Relaxed structures from a DFT study of Re on Ta's site in Ta3N5 (Cmcm)

They can include metastable forms and reference structures, such as a clean host or a free molecule. Learned potentials proposed many of the starting structures, and made any amorphous part.

A periodic cell (N100ReTa59, atomic moments summing to 1.8 μB), relaxed in r2SCAN:
160
Lattice="5.8084 -5.1308 10.2984 5.8084 -5.1308 -10.2984 13.553 5.1308 0" pbc="T T T"
Ta 15.491 -1.368 -9.678
N 13.554 -1.969 -9.534
N 5.806 -4.643 -9.063
Ta 9.674 -3.11 -7.721
Ta 13.548 -3.111 -7.72
N 11.613 -2.429 -7.722
N 15.489 -2.431 -7.721
N 5.808 -4.634 -6.373
N 9.666 -4.648 -6.374
N 13.549 -4.649 -6.373
N 15.502 0.482 -6.372
N 9.67 -1.977 -5.902
N 13.548 -1.97 -5.905
N 17.425 -1.967 -5.906
N 21.296 -1.967 -5.906
Ta 9.68 -6.498 -5.766
Ta 7.731 -1.365 -5.768
Ta 11.608 -1.374 -5.764
Ta 15.486 -1.369 -5.765
Ta 19.361 -1.372 -5.762
Re 5.807 -3.8 -4.576
Ta 9.652 -3.763 -4.527
Ta 13.544 -3.761 -4.529
Ta 17.423 -3.76 -4.528
Ta 15.518 1.368 -4.526
N 3.929 -3.187 -4.388
N 7.692 -3.182 -4.39
N 11.604 -3.171 -4.387
N 15.486 -3.163 -4.385
N 19.361 -3.153 -4.392
N 13.567 1.957 -4.386
N 9.673 -5.614 -3.924
N 13.552 -5.615 -3.923
N 7.748 -0.488 -3.925
N 11.617 -0.487 -3.922
N 15.498 -0.483 -3.923
N 19.366 -0.468 -3.915
N 11.618 -7.833 -2.571
Ta 9.684 -7.151 -2.573
Ta 13.557 -7.149 -2.574
N 9.665 -2.704 -2.583
N 13.548 -2.699 -2.574
N 17.424 -2.697 -2.574
N 21.297 -2.698 -2.574
Ta 3.899 -2.014 -2.562
Ta 7.726 -2.014 -2.566
Ta 11.609 -2.023 -2.578
Ta 15.49 -2.019 -2.573
Ta 19.364 -2.014 -2.565
N 11.624 2.43 -2.574
N 15.505 2.426 -2.582
Ta 13.569 3.106 -2.575
N 5.809 -2.692 -2.548
N 9.678 -5.612 -1.226
N 13.559 -5.61 -1.227
N 17.429 -5.613 -1.224
N 21.3 -5.615 -1.223
N 3.881 -0.483 -1.22
N 7.741 -0.482 -1.221
N 11.616 -0.482 -1.225
N 15.492 -0.483 -1.223
N 19.36 -0.482 -1.221
N 9.68 -8.292 -0.76
N 13.555 -8.29 -0.76
N 11.612 -3.158 -0.763
N 15.488 -3.16 -0.76
N 19.361 -3.159 -0.762
N 9.685 1.97 -0.759
N 13.559 1.974 -0.759
N 3.871 -3.158 -0.746
N 7.746 -3.156 -0.748
Ta 11.618 -8.892 -0.619
Ta 5.808 -3.76 -0.63
Ta 9.676 -3.759 -0.618
Ta 13.55 -3.758 -0.619
Ta 17.425 -3.761 -0.616
Ta 21.296 -3.763 -0.617
Ta 7.746 1.37 -0.614
Ta 11.621 1.369 -0.618
Ta 15.493 1.369 -0.616
Ta 9.676 -6.495 0.615
Ta 13.559 -6.493 0.615
Ta 17.427 -6.498 0.62
Ta 3.874 -1.369 0.627
Ta 7.743 -1.367 0.625
Ta 11.617 -1.366 0.618
Ta 15.49 -1.368 0.62
Ta 19.361 -1.366 0.625
Ta 13.555 3.764 0.622
N 11.618 -7.094 0.753
N 15.491 -7.099 0.759
N 5.808 -1.966 0.769
N 9.681 -1.968 0.764
N 13.553 -1.969 0.762
N 17.426 -1.971 0.764
N 21.296 -1.97 0.761
N 11.62 3.162 0.765
N 15.488 3.162 0.768
N 5.808 -4.65 1.232
N 9.677 -4.646 1.226
N 13.551 -4.644 1.225
N 17.425 -4.646 1.227
N 21.297 -4.647 1.227
N 3.869 0.485 1.228
N 7.744 0.486 1.229
N 11.618 0.485 1.227
N 15.488 0.484 1.228
Ta 11.613 -8.217 2.552
N 9.681 -7.553 2.569
N 13.554 -7.549 2.568
Ta 5.807 -3.117 2.575
Ta 9.679 -3.11 2.575
Ta 13.551 -3.11 2.576
Ta 17.424 -3.113 2.579
Ta 21.297 -3.112 2.578
N 3.872 -2.433 2.578
N 7.746 -2.43 2.577
N 11.619 -2.426 2.577
N 15.491 -2.428 2.578
N 19.366 -2.432 2.579
Ta 11.613 2.019 2.578
Ta 15.486 2.017 2.578
N 13.553 2.705 2.584
N 5.814 -4.653 3.929
N 17.421 -4.651 3.926
N 9.679 -4.647 3.924
N 13.554 -4.646 3.925
N 11.616 0.484 3.926
N 15.489 0.482 3.928
N 11.617 -7.092 4.376
N 5.808 -1.972 4.393
N 9.681 -1.973 4.393
N 13.555 -1.971 4.393
N 17.431 -1.972 4.394
N 21.309 -1.978 4.397
Ta 9.694 -6.494 4.53
Ta 7.743 -1.37 4.533
Ta 11.618 -1.369 4.535
Ta 15.493 -1.37 4.535
Ta 19.372 -1.375 4.537
Ta 5.811 -3.767 5.769
Ta 9.683 -3.764 5.771
Ta 13.558 -3.763 5.771
Ta 17.435 -3.765 5.769
Ta 15.49 1.368 5.77
N 3.874 -3.164 5.913
N 7.746 -3.163 5.914
N 11.619 -3.162 5.913
N 15.494 -3.162 5.913
N 9.683 -5.622 6.373
N 11.62 -0.482 6.377
N 15.491 -0.483 6.378
N 19.367 -0.489 6.38
N 9.683 -2.702 7.725
N 13.556 -2.702 7.726
Ta 11.623 -2.019 7.726
Ta 15.498 -2.021 7.726
N 19.369 -0.483 9.079
N 11.619 -3.159 9.54
Ta 9.682 -3.76 9.684

A periodic cell (N100ReTa59, charge -2), relaxed in r2SCAN:
160
Lattice="5.8084 -5.1308 10.2984 5.8084 -5.1308 -10.2984 13.553 5.1308 0" pbc="T T T"
Ta 15.491 -1.358 -9.675
N 13.555 -1.964 -9.536
N 5.817 -4.62 -9.114
Ta 9.682 -3.108 -7.72
Ta 13.559 -3.099 -7.72
N 11.618 -2.42 -7.724
N 15.49 -2.415 -7.714
N 5.792 -4.66 -6.561
N 9.667 -4.643 -6.375
N 13.551 -4.643 -6.375
N 15.509 0.485 -6.37
N 9.681 -1.98 -5.9
N 13.548 -1.967 -5.903
N 17.435 -1.946 -5.889
N 21.28 -1.94 -5.89
Ta 9.671 -6.49 -5.771
Ta 7.741 -1.366 -5.754
Ta 11.609 -1.374 -5.758
Ta 15.495 -1.362 -5.765
Ta 19.358 -1.276 -5.614
Re 5.807 -3.799 -4.826
Ta 9.643 -3.76 -4.511
Ta 13.545 -3.753 -4.53
Ta 17.429 -3.753 -4.522
Ta 15.528 1.369 -4.508
N 3.936 -3.216 -4.38
N 7.682 -3.212 -4.385
N 11.608 -3.163 -4.384
N 15.481 -3.157 -4.383
N 19.357 -3.206 -4.386
N 13.562 1.961 -4.386
N 9.676 -5.61 -3.924
N 13.554 -5.609 -3.924
N 7.749 -0.485 -3.912
N 11.619 -0.482 -3.915
N 15.487 -0.481 -3.918
N 19.365 -0.439 -3.815
N 11.618 -7.817 -2.584
Ta 9.676 -7.142 -2.575
Ta 13.555 -7.144 -2.577
N 9.671 -2.706 -2.581
N 13.549 -2.703 -2.568
N 17.416 -2.696 -2.569
N 21.301 -2.694 -2.572
Ta 3.915 -2.035 -2.585
Ta 7.705 -2.033 -2.589
Ta 11.607 -2.024 -2.576
Ta 15.492 -2.015 -2.569
Ta 19.361 -1.955 -2.611
N 11.619 2.426 -2.569
N 15.5 2.424 -2.581
Ta 13.569 3.103 -2.571
N 5.81 -2.645 -2.5
N 9.674 -5.603 -1.23
N 13.56 -5.602 -1.231
N 17.432 -5.607 -1.225
N 21.296 -5.608 -1.221
N 3.87 -0.484 -1.221
N 7.753 -0.483 -1.221
N 11.615 -0.479 -1.221
N 15.491 -0.476 -1.218
N 19.355 -0.476 -1.177
N 9.677 -8.283 -0.764
N 13.557 -8.285 -0.766
N 11.614 -3.153 -0.755
N 15.489 -3.153 -0.753
N 9.683 1.974 -0.754
N 13.556 1.973 -0.756
N 3.865 -3.158 -0.738
N 7.751 -3.157 -0.739
N 19.359 -3.157 -0.746
Ta 11.615 -8.895 -0.635
Ta 5.808 -3.751 -0.636
Ta 9.676 -3.755 -0.614
Ta 13.555 -3.751 -0.618
Ta 17.441 -3.747 -0.622
Ta 21.279 -3.746 -0.623
Ta 7.749 1.363 -0.615
Ta 11.623 1.375 -0.609
Ta 15.491 1.377 -0.604
Ta 9.678 -6.495 0.612
Ta 13.558 -6.493 0.613
Ta 17.427 -6.491 0.618
Ta 3.87 -1.366 0.619
Ta 7.743 -1.365 0.617
Ta 11.616 -1.358 0.624
Ta 15.49 -1.356 0.624
Ta 19.36 -1.351 0.635
Ta 13.553 3.786 0.639
N 11.618 -7.072 0.736
N 15.496 -7.095 0.754
N 5.808 -1.955 0.77
N 9.683 -1.962 0.773
N 13.553 -1.963 0.769
N 17.423 -1.965 0.772
N 21.293 -1.966 0.763
N 11.616 3.173 0.765
N 15.487 3.173 0.77
N 5.808 -4.636 1.25
N 9.678 -4.642 1.229
N 13.555 -4.641 1.228
N 17.425 -4.643 1.23
N 21.296 -4.641 1.229
N 3.87 0.491 1.228
N 7.749 0.49 1.231
N 11.617 0.491 1.233
N 15.486 0.491 1.236
Ta 11.614 -8.178 2.572
N 9.669 -7.542 2.561
N 13.569 -7.538 2.561
Ta 5.798 -3.105 2.575
Ta 9.674 -3.111 2.582
Ta 13.555 -3.111 2.581
Ta 17.424 -3.112 2.58
Ta 21.296 -3.113 2.582
N 3.868 -2.418 2.586
N 7.745 -2.423 2.581
N 11.618 -2.433 2.583
N 15.489 -2.424 2.583
N 19.362 -2.438 2.588
Ta 11.642 2.038 2.595
Ta 15.457 2.039 2.596
N 13.549 2.666 2.556
N 5.811 -4.648 3.931
N 9.646 -4.647 3.933
N 13.592 -4.644 3.933
N 17.418 -4.649 3.93
N 11.604 0.489 3.928
N 15.496 0.491 3.931
N 11.619 -6.981 4.341
N 5.809 -1.965 4.399
N 9.682 -1.968 4.396
N 13.554 -1.961 4.396
N 17.428 -1.968 4.395
N 21.3 -1.979 4.4
Ta 7.74 -1.363 4.533
Ta 11.615 -1.36 4.537
Ta 15.494 -1.36 4.539
Ta 19.371 -1.372 4.544
Ta 9.687 -6.499 4.55
Ta 5.806 -3.762 5.767
Ta 9.681 -3.762 5.773
Ta 13.563 -3.761 5.774
Ta 17.44 -3.76 5.772
Ta 15.48 1.377 5.777
N 3.875 -3.16 5.91
N 7.747 -3.161 5.915
N 11.621 -3.166 5.914
N 15.495 -3.157 5.916
N 9.687 -5.618 6.386
N 11.608 -0.483 6.378
N 15.502 -0.48 6.381
N 19.365 -0.485 6.381
N 9.685 -2.694 7.724
N 13.558 -2.696 7.727
Ta 11.623 -2.014 7.728
Ta 15.499 -2.015 7.731
N 19.359 -0.486 9.061
N 11.621 -3.16 9.538
Ta 9.682 -3.768 9.68

A periodic cell (N100ReTa59, charge -3, atomic moments summing to 0.9 μB), relaxed in r2SCAN:
160
Lattice="5.8084 -5.1308 10.2984 5.8084 -5.1308 -10.2984 13.553 5.1308 0" pbc="T T T"
Ta 15.492 -1.356 -9.677
N 13.556 -1.964 -9.542
N 5.816 -4.62 -9.127
Ta 9.678 -3.102 -7.721
Ta 13.56 -3.097 -7.723
N 11.621 -2.416 -7.731
N 15.492 -2.412 -7.718
N 5.79 -4.648 -6.583
N 9.673 -4.639 -6.383
N 13.552 -4.642 -6.379
N 15.508 0.488 -6.378
N 9.689 -1.979 -5.909
N 13.552 -1.967 -5.907
N 17.436 -1.94 -5.887
N 21.281 -1.932 -5.89
Ta 9.67 -6.483 -5.772
Ta 11.61 -1.376 -5.761
Ta 15.496 -1.354 -5.765
Ta 7.736 -1.386 -5.748
Ta 19.359 -1.243 -5.624
Re 5.808 -3.812 -4.779
Ta 13.549 -3.751 -4.534
Ta 9.65 -3.75 -4.518
Ta 17.432 -3.748 -4.526
Ta 15.521 1.378 -4.515
N 3.913 -3.198 -4.389
N 7.705 -3.195 -4.393
N 11.618 -3.16 -4.385
N 15.484 -3.155 -4.385
N 19.358 -3.207 -4.388
N 13.552 1.966 -4.389
N 9.67 -5.607 -3.927
N 13.558 -5.608 -3.929
N 7.758 -0.485 -3.908
N 11.613 -0.481 -3.917
N 15.489 -0.478 -3.919
N 19.363 -0.434 -3.794
N 11.617 -7.815 -2.59
Ta 9.671 -7.137 -2.583
Ta 13.557 -7.144 -2.581
N 9.678 -2.706 -2.579
N 13.553 -2.703 -2.568
N 17.414 -2.705 -2.568
N 21.301 -2.703 -2.571
Ta 3.909 -2.043 -2.593
Ta 7.712 -2.04 -2.594
Ta 11.611 -2.025 -2.577
Ta 15.495 -2.01 -2.574
Ta 19.36 -1.959 -2.62
N 11.616 2.426 -2.571
N 15.493 2.422 -2.579
Ta 13.564 3.103 -2.575
N 5.81 -2.659 -2.519
N 9.672 -5.601 -1.233
N 13.563 -5.602 -1.236
N 17.432 -5.608 -1.228
N 21.299 -5.609 -1.225
N 3.876 -0.485 -1.224
N 7.747 -0.484 -1.222
N 11.619 -0.479 -1.221
N 15.49 -0.474 -1.218
N 19.357 -0.479 -1.176
N 9.676 -8.281 -0.769
N 13.558 -8.286 -0.774
N 11.617 -3.153 -0.754
N 15.489 -3.151 -0.752
N 9.683 1.972 -0.758
N 13.554 1.972 -0.758
N 3.865 -3.159 -0.741
N 7.752 -3.159 -0.741
N 19.358 -3.161 -0.745
Ta 11.613 -8.891 -0.644
Ta 5.808 -3.756 -0.645
Ta 9.678 -3.757 -0.614
Ta 13.556 -3.754 -0.622
Ta 17.441 -3.747 -0.625
Ta 21.279 -3.745 -0.626
Ta 7.749 1.363 -0.62
Ta 11.622 1.375 -0.61
Ta 15.491 1.379 -0.603
Ta 9.683 -6.498 0.615
Ta 13.552 -6.496 0.615
Ta 17.426 -6.493 0.616
Ta 3.872 -1.364 0.614
Ta 7.744 -1.365 0.614
Ta 11.616 -1.358 0.625
Ta 15.488 -1.355 0.623
Ta 19.36 -1.35 0.635
Ta 13.552 3.788 0.631
N 11.618 -7.074 0.717
N 15.496 -7.096 0.747
N 5.809 -1.954 0.767
N 9.683 -1.961 0.774
N 13.553 -1.963 0.77
N 17.42 -1.964 0.769
N 21.292 -1.966 0.756
N 11.616 3.174 0.761
N 15.486 3.175 0.766
N 5.805 -4.634 1.248
N 9.682 -4.643 1.228
N 13.554 -4.643 1.225
N 17.423 -4.644 1.228
N 21.297 -4.641 1.227
N 3.868 0.491 1.224
N 7.75 0.49 1.229
N 11.618 0.492 1.233
N 15.484 0.494 1.237
Ta 11.615 -8.196 2.574
N 9.667 -7.524 2.555
N 13.571 -7.523 2.555
Ta 5.795 -3.106 2.572
Ta 9.673 -3.118 2.585
Ta 13.554 -3.118 2.583
Ta 17.425 -3.111 2.578
Ta 21.301 -3.107 2.58
N 3.868 -2.417 2.584
N 7.745 -2.426 2.58
N 11.618 -2.439 2.582
N 15.487 -2.426 2.58
N 19.359 -2.437 2.582
Ta 11.643 2.045 2.596
Ta 15.456 2.047 2.597
N 13.549 2.677 2.553
N 9.648 -4.652 3.934
N 5.805 -4.647 3.927
N 13.591 -4.649 3.934
N 17.421 -4.65 3.927
N 11.604 0.493 3.924
N 15.495 0.495 3.928
N 11.619 -6.99 4.342
N 5.809 -1.961 4.397
N 9.682 -1.964 4.392
N 13.553 -1.957 4.392
N 17.424 -1.965 4.389
N 21.292 -1.977 4.391
Ta 7.741 -1.363 4.529
Ta 11.615 -1.358 4.534
Ta 15.493 -1.358 4.536
Ta 19.369 -1.373 4.54
Ta 9.69 -6.518 4.554
Ta 5.806 -3.761 5.763
Ta 9.681 -3.771 5.766
Ta 13.563 -3.77 5.766
Ta 17.434 -3.762 5.767
Ta 15.478 1.381 5.774
N 3.874 -3.159 5.904
N 7.747 -3.161 5.909
N 11.622 -3.169 5.909
N 15.492 -3.155 5.912
N 9.676 -5.618 6.39
N 11.609 -0.482 6.373
N 15.499 -0.479 6.378
N 19.367 -0.483 6.378
N 9.686 -2.692 7.721
N 13.557 -2.694 7.726
Ta 11.622 -2.014 7.722
Ta 15.496 -2.014 7.727
N 19.356 -0.486 9.053
N 11.621 -3.161 9.534
Ta 9.683 -3.769 9.677

A periodic cell (N100ReTa59, charge -1, atomic moments summing to 2.8 μB), relaxed in r2SCAN with forces of up to 0.12 eV/Å left:
160
Lattice="5.8084 -5.1308 10.2984 5.8084 -5.1308 -10.2984 13.553 5.1308 0" pbc="T T T"
Ta 15.49 -1.365 -9.681
N 13.554 -1.967 -9.54
N 5.807 -4.641 -9.075
Ta 9.678 -3.108 -7.727
Ta 13.552 -3.109 -7.727
N 11.62 -2.427 -7.729
N 15.492 -2.429 -7.726
N 5.804 -4.626 -6.406
N 9.682 -4.648 -6.384
N 13.552 -4.647 -6.379
N 15.49 0.481 -6.38
N 9.69 -1.971 -5.917
N 13.555 -1.972 -5.914
N 17.429 -1.962 -5.906
N 21.293 -1.957 -5.906
Ta 9.678 -6.496 -5.772
Ta 7.746 -1.378 -5.76
Ta 11.619 -1.37 -5.766
Ta 15.492 -1.367 -5.769
Ta 19.362 -1.321 -5.734
Re 5.809 -3.745 -4.555
Ta 9.676 -3.765 -4.534
Ta 13.553 -3.76 -4.533
Ta 17.429 -3.759 -4.529
Ta 15.495 1.365 -4.532
N 3.86 -3.167 -4.394
N 7.758 -3.167 -4.397
N 11.624 -3.154 -4.389
N 15.49 -3.163 -4.392
N 19.362 -3.169 -4.395
N 13.547 1.976 -4.387
N 9.682 -5.618 -3.929
N 13.553 -5.613 -3.927
N 7.769 -0.481 -3.919
N 11.618 -0.481 -3.922
N 15.489 -0.489 -3.926
N 19.365 -0.473 -3.891
N 11.618 -7.832 -2.577
Ta 9.68 -7.148 -2.579
Ta 13.556 -7.148 -2.576
N 5.81 -2.687 -2.573
N 9.688 -2.704 -2.574
N 13.556 -2.706 -2.574
N 17.42 -2.711 -2.573
N 21.304 -2.713 -2.573
Ta 3.881 -2.03 -2.587
Ta 7.744 -2.029 -2.588
Ta 11.622 -2.021 -2.577
Ta 15.497 -2.019 -2.577
Ta 19.365 -1.991 -2.597
N 11.614 2.429 -2.572
N 15.482 2.428 -2.571
Ta 13.557 3.112 -2.574
N 9.682 -5.61 -1.23
N 13.559 -5.61 -1.23
N 17.431 -5.613 -1.227
N 21.299 -5.613 -1.226
N 3.874 -0.483 -1.227
N 7.746 -0.484 -1.227
N 11.621 -0.481 -1.225
N 15.49 -0.481 -1.225
N 19.361 -0.476 -1.212
N 9.679 -8.288 -0.76
N 13.554 -8.29 -0.763
N 3.869 -3.161 -0.759
N 7.749 -3.16 -0.759
N 11.621 -3.159 -0.759
N 15.491 -3.158 -0.757
N 19.361 -3.157 -0.757
N 9.681 1.97 -0.76
N 13.55 1.973 -0.758
Ta 11.614 -8.888 -0.62
Ta 5.808 -3.758 -0.634
Ta 9.683 -3.761 -0.62
Ta 13.557 -3.76 -0.62
Ta 17.432 -3.757 -0.622
Ta 21.291 -3.757 -0.622
Ta 7.745 1.366 -0.621
Ta 11.617 1.37 -0.616
Ta 15.486 1.371 -0.618
Ta 9.683 -6.497 0.616
Ta 13.554 -6.497 0.617
Ta 17.427 -6.497 0.616
Ta 3.873 -1.367 0.613
Ta 7.746 -1.368 0.613
Ta 11.619 -1.366 0.619
Ta 15.488 -1.364 0.618
Ta 19.361 -1.366 0.62
Ta 13.553 3.768 0.622
N 11.618 -7.093 0.747
N 15.491 -7.098 0.756
N 5.809 -1.962 0.761
N 9.683 -1.968 0.762
N 13.553 -1.969 0.762
N 17.423 -1.967 0.763
N 21.297 -1.967 0.759
N 11.617 3.164 0.762
N 15.487 3.164 0.761
N 5.806 -4.645 1.228
N 9.679 -4.645 1.226
N 13.553 -4.645 1.225
N 17.425 -4.647 1.226
N 21.296 -4.646 1.225
N 3.868 0.485 1.222
N 7.744 0.484 1.224
N 11.618 0.485 1.227
N 15.483 0.486 1.228
Ta 11.613 -8.234 2.579
N 9.678 -7.544 2.571
N 13.557 -7.543 2.571
Ta 5.802 -3.111 2.569
Ta 9.677 -3.113 2.577
Ta 13.55 -3.114 2.577
Ta 17.422 -3.111 2.574
Ta 21.294 -3.109 2.574
N 3.87 -2.43 2.572
N 7.745 -2.43 2.573
N 11.618 -2.43 2.575
N 15.488 -2.429 2.575
N 19.359 -2.431 2.576
Ta 11.621 2.026 2.579
Ta 15.478 2.027 2.579
N 13.552 2.706 2.576
N 5.807 -4.647 3.923
N 9.677 -4.648 3.927
N 13.555 -4.648 3.926
N 17.425 -4.647 3.924
N 11.617 0.487 3.923
N 15.487 0.488 3.924
N 11.616 -7.077 4.398
N 5.81 -1.968 4.387
N 9.681 -1.965 4.388
N 13.552 -1.964 4.388
N 17.422 -1.967 4.386
N 21.29 -1.972 4.384
Ta 9.68 -6.508 4.54
Ta 7.743 -1.367 4.529
Ta 11.616 -1.365 4.532
Ta 15.488 -1.364 4.532
Ta 19.361 -1.369 4.534
Ta 5.808 -3.762 5.764
Ta 9.68 -3.764 5.765
Ta 13.557 -3.765 5.765
Ta 17.428 -3.761 5.766
Ta 15.487 1.372 5.77
N 3.874 -3.163 5.905
N 7.745 -3.159 5.908
N 11.619 -3.165 5.909
N 15.49 -3.157 5.909
N 9.662 -5.611 6.379
N 11.618 -0.485 6.374
N 15.49 -0.482 6.375
N 19.364 -0.481 6.377
N 9.682 -2.698 7.723
N 13.554 -2.7 7.724
Ta 11.621 -2.019 7.723
Ta 15.493 -2.018 7.725
N 19.361 -0.48 9.075
N 11.618 -3.161 9.536
Ta 9.681 -3.765 9.677

A periodic cell (N100ReTa59, charge +1, atomic moments summing to 0.9 μB), relaxed in r2SCAN with forces of up to 0.21 eV/Å left:
160
Lattice="5.8084 -5.1308 10.2984 5.8084 -5.1308 -10.2984 13.553 5.1308 0" pbc="T T T"
Ta 15.494 -1.37 -9.679
N 13.556 -1.966 -9.535
N 5.814 -4.641 -9.056
Ta 9.675 -3.107 -7.72
Ta 13.541 -3.111 -7.721
N 11.612 -2.423 -7.722
N 15.486 -2.436 -7.724
N 9.685 -4.647 -6.377
N 13.55 -4.642 -6.373
N 15.483 0.483 -6.374
N 5.809 -4.609 -6.326
N 9.671 -1.974 -5.902
N 13.544 -1.968 -5.908
N 17.416 -1.945 -5.909
N 21.308 -1.945 -5.909
Ta 19.361 -1.383 -5.888
Ta 9.69 -6.492 -5.762
Ta 7.726 -1.364 -5.776
Ta 11.603 -1.366 -5.762
Ta 15.476 -1.365 -5.762
Re 5.809 -3.855 -4.453
Ta 9.66 -3.76 -4.533
Ta 13.547 -3.756 -4.529
Ta 17.43 -3.738 -4.525
Ta 15.511 1.369 -4.533
N 3.918 -3.19 -4.41
N 7.7 -3.188 -4.409
N 11.609 -3.162 -4.386
N 15.494 -3.158 -4.383
N 19.362 -3.045 -4.391
N 13.562 1.97 -4.387
N 9.683 -5.61 -3.922
N 13.557 -5.608 -3.921
N 7.749 -0.485 -3.93
N 11.613 -0.477 -3.921
N 15.49 -0.48 -3.921
N 19.363 -0.369 -3.834
N 11.621 -7.828 -2.572
Ta 9.691 -7.146 -2.568
Ta 13.562 -7.142 -2.574
N 5.81 -2.731 -2.625
N 9.664 -2.691 -2.589
N 13.548 -2.69 -2.576
N 17.422 -2.698 -2.56
N 21.303 -2.698 -2.56
Ta 3.88 -2.005 -2.58
Ta 7.745 -2.004 -2.579
Ta 11.613 -2.012 -2.58
Ta 15.485 -2.016 -2.569
N 11.624 2.442 -2.575
N 15.508 2.437 -2.587
Ta 13.563 3.115 -2.582
Ta 19.364 -2.062 -2.48
N 9.679 -5.608 -1.224
N 13.553 -5.606 -1.225
N 17.417 -5.61 -1.221
N 21.313 -5.611 -1.222
N 3.885 -0.479 -1.228
N 7.736 -0.479 -1.227
N 11.619 -0.474 -1.224
N 15.492 -0.478 -1.221
N 19.363 -0.489 -1.225
N 9.689 -8.288 -0.753
N 13.559 -8.283 -0.76
N 3.882 -3.154 -0.766
N 7.735 -3.153 -0.766
N 11.606 -3.152 -0.766
N 15.479 -3.157 -0.755
N 19.361 -3.177 -0.752
N 9.687 1.976 -0.762
N 13.564 1.98 -0.768
Ta 11.628 -8.879 -0.607
Ta 5.809 -3.757 -0.594
Ta 9.673 -3.755 -0.618
Ta 13.541 -3.756 -0.617
Ta 17.399 -3.769 -0.602
Ta 21.324 -3.77 -0.602
Ta 7.748 1.375 -0.618
Ta 11.624 1.376 -0.622
Ta 15.498 1.374 -0.619
Ta 9.68 -6.489 0.622
Ta 13.558 -6.489 0.619
Ta 17.426 -6.499 0.624
Ta 3.876 -1.361 0.616
Ta 7.744 -1.362 0.62
Ta 11.614 -1.36 0.618
Ta 15.485 -1.363 0.624
Ta 19.36 -1.378 0.643
Ta 13.559 3.78 0.596
N 11.619 -7.092 0.763
N 15.491 -7.099 0.759
N 5.809 -1.978 0.767
N 9.678 -1.963 0.76
N 13.549 -1.96 0.761
N 17.422 -1.97 0.764
N 21.298 -1.971 0.762
N 11.628 3.167 0.766
N 15.49 3.168 0.765
N 5.811 -4.653 1.225
N 9.674 -4.637 1.224
N 13.547 -4.638 1.226
N 17.414 -4.646 1.234
N 21.307 -4.648 1.232
N 3.874 0.487 1.224
N 7.738 0.487 1.225
N 11.617 0.494 1.229
N 15.495 0.493 1.229
Ta 11.616 -8.221 2.575
N 9.679 -7.546 2.57
N 13.556 -7.544 2.57
Ta 5.816 -3.111 2.589
Ta 9.682 -3.104 2.578
Ta 13.547 -3.104 2.577
Ta 17.416 -3.107 2.585
Ta 21.3 -3.108 2.583
N 3.878 -2.434 2.576
N 7.747 -2.423 2.578
N 11.617 -2.414 2.578
N 15.486 -2.417 2.58
N 19.362 -2.425 2.577
Ta 11.59 2.022 2.573
Ta 15.517 2.022 2.574
N 13.556 2.745 2.602
N 5.817 -4.646 3.927
N 9.688 -4.64 3.923
N 13.55 -4.639 3.923
N 17.418 -4.642 3.928
N 11.627 0.502 3.931
N 15.481 0.502 3.932
N 11.617 -7.095 4.385
N 5.814 -1.97 4.391
N 9.685 -1.963 4.396
N 13.554 -1.963 4.393
N 17.426 -1.96 4.393
N 21.306 -1.973 4.396
Ta 9.7 -6.496 4.522
Ta 7.75 -1.36 4.536
Ta 11.621 -1.355 4.538
Ta 15.488 -1.355 4.538
Ta 19.37 -1.37 4.537
Ta 5.812 -3.758 5.772
Ta 9.686 -3.756 5.767
Ta 13.558 -3.756 5.766
Ta 17.431 -3.756 5.769
Ta 15.486 1.391 5.774
N 3.869 -3.16 5.915
N 7.748 -3.158 5.913
N 11.622 -3.148 5.91
N 15.492 -3.146 5.911
N 9.685 -5.617 6.368
N 11.647 -0.462 6.38
N 15.462 -0.462 6.381
N 19.366 -0.48 6.378
N 9.686 -2.696 7.723
N 13.557 -2.696 7.725
Ta 11.625 -2.009 7.723
Ta 15.495 -2.011 7.723
N 19.371 -0.47 9.074
N 11.622 -3.152 9.537
Ta 9.687 -3.754 9.68

A periodic cell (N50ReTa29, charge +2), relaxed in HSE06 with forces of up to 0.15 eV/Å left:
80
Lattice="0 -10.2616 0 0 0 10.2984 -9.6807 -5.1308 0" pbc="T T T"
Ta -7.718 -11.632 0.611
Ta -3.872 -11.628 0.604
Ta -9.678 -6.488 0.628
Ta -5.804 -6.496 0.603
Ta -1.961 -6.502 0.614
N -5.804 -12.244 0.762
N -7.75 -7.116 0.771
N -3.88 -7.114 0.762
N -0.002 -7.099 0.755
N -1.931 -1.984 0.771
N -7.714 -9.777 1.218
N -3.854 -9.781 1.209
N -0.002 -9.773 1.238
N -5.83 -4.65 1.209
N -1.974 -4.647 1.217
Ta -0.008 -8.184 2.505
N -7.747 -12.689 2.558
Ta -7.703 -8.256 2.569
Ta -3.867 -8.263 2.58
N -5.796 -7.581 2.581
N -1.94 -7.553 2.559
Ta -5.834 -3.132 2.577
Ta -1.996 -3.124 2.569
N -3.89 -2.452 2.582
N -0.001 -2.395 2.614
N -7.757 -9.77 3.935
N -3.878 -9.794 3.931
N -5.805 -4.664 3.93
N -1.917 -4.637 3.932
N -9.673 -14.874 4.016
N -0.001 -7.116 4.349
N -5.842 -12.263 4.408
N -7.731 -7.101 4.389
N -3.842 -7.133 4.409
Ta -9.678 -6.599 4.413
N -1.952 -1.966 4.388
Ta -7.774 -11.616 4.522
Ta -3.904 -11.64 4.535
Ta -5.773 -6.51 4.532
Ta -1.903 -6.481 4.519
Re -0.004 -9.016 5.723
Ta -7.737 -8.869 5.774
Ta -3.857 -8.903 5.77
Ta -5.828 -3.773 5.767
Ta -1.945 -3.741 5.777
N -7.854 -13.491 5.904
N -1.819 -8.361 5.894
N -5.797 -8.315 5.917
N -9.678 -8.142 5.902
N -3.879 -3.184 5.915
N -3.876 -10.755 6.362
N -7.787 -10.742 6.35
N -5.81 -5.625 6.36
N -1.897 -5.613 6.351
N -0.003 -0.315 6.481
N -9.677 -12.966 7.719
N -5.839 -12.957 7.687
Ta -7.762 -12.255 7.727
Ta -3.881 -12.284 7.721
N -7.738 -7.824 7.726
N -3.832 -7.826 7.684
Ta -5.773 -7.152 7.72
Ta -1.89 -7.119 7.73
N -1.935 -2.696 7.722
Ta -9.665 -7.186 7.824
N -7.74 -10.738 9.075
N -3.868 -10.75 9.075
N -9.674 -5.616 9.087
N -5.804 -5.619 9.074
N -1.928 -5.607 9.076
N -7.749 -13.4 9.536
N -9.678 -8.288 9.535
N -5.79 -8.289 9.52
N -1.927 -8.271 9.536
N -3.886 -3.158 9.52
Ta -7.717 -8.891 9.688
Ta -3.857 -8.895 9.677
Ta -0.001 -8.87 9.673
Ta -5.824 -3.765 9.675
Ta -1.964 -3.758 9.689
